{"formula": "CeNiBC", "sg": "P4/nmm, #129", "xc": "the Hubbard-I limit (on PBEsol, with multiplets scaled to measurement)", "valence state of the f-block ion (Hubbard-I limit)": 3, "energy to transfer an electron from the valence band to the f shell (Hubbard-I) [eV]": 5.5}